Within PBEsol, Ba3Fe3Si2TaO14 (space group P321) (all spins aligned parallel) is found to have a largest spin moment on one atom of 3.905 μB.
Within PBEsol+U, 1T-Li2NiO2 (all spins aligned parallel) is found to have a largest spin moment on one atom of 1.716 μB.
Nb2RuIrO8 (space group Imm2) was studied in r2SCAN+SOC, where its largest spin moment on one atom equals 0.715 μB and its largest orbital moment on one atom, in size equals 0.048 μB.
CsK2Cr3Te6 (space group C2/m) (spins ferromagnetic) was studied in PBEsol+SOC, where its largest spin moment on one atom equals 3.146 μB and its largest orbital moment on one atom, in size equals 0.023 μB.
Within HSE06+D3(BJ), C16H28CuN2O2 (space group C2/c) is found to have a largest spin moment on one atom of 0.691 μB.
Within rev-vdW-DF2, Ta2WVTe8 (space group P3m1) is found to have a largest spin moment on one atom of 0.885 μB.
ZnCuMo2O8 (space group P-1) was studied in PBEsol+SOC, where its largest spin moment on one atom equals 0.563 μB and its largest orbital moment on one atom, in size equals 0.050 μB.
Within HSEsol, CrAs2Se6 (space group R3) (biaxially strained by +2.4% in the (0001) plane, cell otherwise fixed) is found to have a largest spin moment on one atom of 3.000 μB.
Ni3Nb2S8 (space group P-3m1) was studied in r2SCAN+rVV10 (remark: not the ground state), where its largest spin moment on one atom equals 1.341 μB.
TlFeCl6 (space group R-3) was studied in SCAN, where its largest spin moment on one atom equals 3.947 μB.
Within SCAN+rVV10, CaMgCo2Si2 (space group P-3m1) (at 9 GPa) is found to have a largest spin moment on one atom of 0.588 μB.
Experimentally, LiCrTe2 (P-3m1) has an ordered moment of 2.36 μB (for Cr, 4 K, neutron powder diffraction). LiCrTe2 (space group P-3m1) was studied in HSE06, where its largest spin moment on one atom equals 3.295 μB.
CaReF6 (space group R-3) (-0.8% uniaxial strain along [0001]) was studied in HSE06, where its largest spin moment on one atom equals 2.695 μB and its median energy of the optical transitions equals 13.58 eV.
VTe (space group Cmcm) (+1.2% uniaxial strain parallel to [100]) was studied in HSE06, where its largest spin moment on one atom equals 2.419 μB.
Within r²SCAN, Na2NiCl5 (space group I4mm) is found to have a largest spin moment on one atom of 0.862 μB.
Within r²SCAN, MnC18N5H16O4 (space group P-1) (ε = +4.5% along [001], all other strain components zero) is found to have a largest spin moment on one atom of 3.643 μB.
RbAmO2F2 (space group R-3m) (+1.5% biaxial strain in the (11-20) plane) was studied in HSE06, where its largest spin moment on one atom equals 3.519 μB.
Within HSE06, MgMnMo2O8 (space group P2) (-0.5% biaxial strain in the (010) plane) is found to have a largest spin moment on one atom of 4.535 μB, an energy relative to the unstrained cell of 0.528 meV/atom and a mean in-plane stress, positive in tension of -1.308 GPa.
Within PBEsol, MgCoO2 (space group Pmmm) is found to have a largest spin moment on one atom of 2.316 μB.
Pb4MnSe2Te3 (space group I4mm) was studied in PBEsol (remark: not the ground state), where its largest spin moment on one atom equals 4.375 μB.
Within HSE06, Mn2V3AlS8 (space group R-3m) is found to have a largest spin moment on one atom of 4.416 μB.
Fe4Sb5O13 (space group P-1) was studied in PBEsol (remark: not the ground state), where its largest spin moment on one atom equals 3.823 μB.
Within SCAN, NaVS2 (space group R3m) (remark: not the ground state) is found to have a largest spin moment on one atom of 1.850 μB.
AmO2 (space group P42/mnm) was studied in WC, where its largest spin moment on one atom equals 4.943 μB.
H4CuO2Cl2 (space group Pmna) (at 7.5 gigapascals) was studied in r2SCAN+rVV10, where its largest spin moment on one atom equals 0.663 μB.
BaNiTe2O8 (space group R-3) (spiral order, spins rotating in 120° steps) was studied in PBEsol, where its largest spin moment on one atom equals 1.483 μB and its energy relative to the parallel start equals -1.959 meV per Ni atom.
Within mBJ, monoclinic FeNbO4 (space group P2/c) (+1% equibiaxial strain in (001)) is found to have a largest spin moment on one atom of 4.160 μB.
Within revTPSS, Rb2CuBrCl2I (space group Amm2) (remark: not the ground state; doubtful: the run may have ended in a false, metastable or unconverged electronic or spin state) is found to have a largest spin moment on one atom of 0.000 μB.
Rb2LiNiF6 (space group Fm-3m) (ferromagnetic (001) planes stacked antiferromagnetically) was studied in AM05 (remark: doubtful: the cells may differ in a second way, such as a distortion that only some of them made, so their differences needn't come from the stated change), where its largest spin moment on one atom equals 0.766 μB.
Within HSE06, Mn3AsCl2Br (space group Pm) (-0.5% biaxial strain in the (010) plane) is found to have a largest spin moment on one atom of 4.545 μB.
Within LDA, C4H12F2CuN20 (space group P4nc) is found to have a largest spin moment on one atom of 0.594 μB.
Within r2SCAN-L, ScCoC (space group P42/mmc) (ferromagnetic (001) planes stacked antiferromagnetically) (remark: doubtful) is found to have a largest spin moment on one atom of 0.051 μB.